According to r2SCAN0, Fe2P-type Pd<sub>2</sub>Ge has an E<sub>form</sub> of -0.69 eV/atom.
According to r2SCAN0, monoclinic copper germanium sulphide has an E<sub>form</sub> of -0.50 eV/atom. In experiments on it, the formation enthalpy is -226 kJ/mol (298 K, EMF).
According to revPBE, cubic cobalt(II,III) sulfide (Fd-3m, cubic) has a unit-cell parameter a of 9.404 Å. As measured, it has a = 9.401 Å (linnaeite, spinel type, 298 K, X-ray diffraction).
According to AM05, CsCl-type iron monoaluminide has a total magnetic moment per atom of 0.34 μB per atom.
At the r2SCAN with independent particles and G0W0's gap, at 589 nm level, tetragonal SCOC (I4/mmm, tetragonal) (r2SCAN-optimized structure) shows a refractive index (RI) of 2.77 and a birefringence of 1.22.
At the HSEsol level, orthorhombic CaBi<sub>2</sub> (Cmcm, orthorhombic) shows a cell volume per atom of 29.9 Å³/atom. Experiment gives it a volume of 30.82 Å³/atom (diffraction).
At the r2SCAN0 level, orthorhombic lanthanum tritelluride (Cmcm, orthorhombic) shows a cell volume per atom of 32.9 Å³/atom.
At the PET-OMATPES (a learned potential that was trained on r2SCAN), at its own relaxed structure and not DFT's level, orthorhombic LaRh (Cmcm, orthorhombic) shows a cell volume per atom of 23.7 Å³/atom.
According to PBE+D3, tetragonal nickel tantalate (P4<sub>2</sub>/mnm, tetragonal) has a spin moment of nickel of 1.54 Bohr magnetons. In the lab, it shows an ordered moment of 1.93 μB (tri-rutile, for Ni, 2 K, neutron powder diffraction).
At the r2SCAN0 level, cubic Ca<sub>3</sub>Cr<sub>2</sub>Si<sub>3</sub>O<sub>12</sub> (Ia-3d, cubic) shows a spin moment of chromium of 2.48 Bohr magnetons.
According to DFT (r2SCAN), orthorhombic zirconium disilicide (Cmcm, orthorhombic) has a C<sub>12</sub> of 77.0 GPa, a C<sub>13</sub> of 87.0 GPa and a C<sub>33</sub> of 298 GPa.
According to vdW-DF3-opt2, monoclinic SnGeS<sub>3</sub> (P2<sub>1</sub>/c, monoclinic) has a cell volume per atom of 24.1 Å³/atom. Measurements on SnGeS3 (P21/c) find a volume of 24.47 Å³/atom (diffraction).
At the vdW-DF-cx level, wurtzite ZnO (P63mc) shows a cell volume per atom of 11.9 Å³/atom. In experiments on it, the volume is 11.90 Å³/atom (298 K, diffraction).
At the HSE06+D3 level, orthorhombic Tl<sub>2</sub>Cu<sub>2</sub>SnS<sub>4</sub> (Ibam, orthorhombic) shows an E<sub>form</sub> of -0.40 eV/atom.
At the r2SCANh level, catangasite (calcium tantalum gallium silicate) shows an aggregate shear modulus of 42.3 GPa, a polycrystalline elastic modulus E of 113 GPa, an isotropic Poisson's ratio of 0.336, a C<sub>11</sub> of 164 GPa, a C<sub>12</sub> of 78.6 GPa and a C<sub>13</sub> of 81.6 GPa. Experimentally, it has a C11 of 156.4 GPa (296 K, at constant electric field), a C12 of 83.15 GPa (4.2 K, ultrasonic pulse-echo) and a C13 of 85.5 GPa (impedance and pulse-echo).
According to vdW-DF-cx, InPS4 (I-4) has an E<sub>form</sub> of -0.39 eV/atom.
At the r2SCAN with independent particles and r2SCAN's gap level, chalcopyrite copper thiogallate (r2SCAN-optimized structure) shows a high-frequency dielectric constant ε<sub>∞</sub> of 7.65. Measurements on it find an electronic permittivity of 6.15 (298 K).
At the rev-vdW-DF2 level, antifluorite dilithium sulfide shows a unit-cell parameter a of 5.679 Å. When Li2S (Fm-3m) is measured, a = 5.72 Å (cF12).
According to vdW-DF-cx, B2 PdIn has an E<sub>form</sub> of -0.52 eV/atom. As measured, it has a formation enthalpy of -122.8 kJ/mol (powder, 320 K, liquid-tin solution calorimetry).
According to DFT (PBEsol), K2CuGa3Se6 (C2/c) has a unit-cell parameter a of 10.974 Å, a cell parameter along the b axis of 10.996 Å, a length of lattice vector c of 20.752 Å and an angle β between lattice vectors a and c of 97.66 °.
According to r2SCANh, alpha-spodumene (LiAlSi<sub>2</sub>O<sub>6</sub>) has a compression modulus of 150 GPa. Experiment gives it a bulk modulus of 123.5 GPa (spodumene, single crystal, 298 K, adiabatic).
According to QSGW with the vertex, ZnAs (Pbca) (on the r2SCAN structure) has a theoretical E<sub>g</sub> of 0.90 eV. Experimentally, it has a band gap of 0.9 eV (diffuse reflectance).
At the DFT (r2SCAN) level, cubic barium difluoride shows a zone-centre transverse optical phonon frequency of 185 cm⁻¹. Experiment gives it a zone-centre TO phonon of 184 cm⁻¹ (infrared absorption).
According to SCAN, chalcopyrite copper indium disulfide (remark: without LO-TO splitting) has a top zone-centre optical mode of 321 cm⁻¹. In the lab, it shows a highest zone-centre phonon of 328 cm⁻¹ (infrared spectroscopy).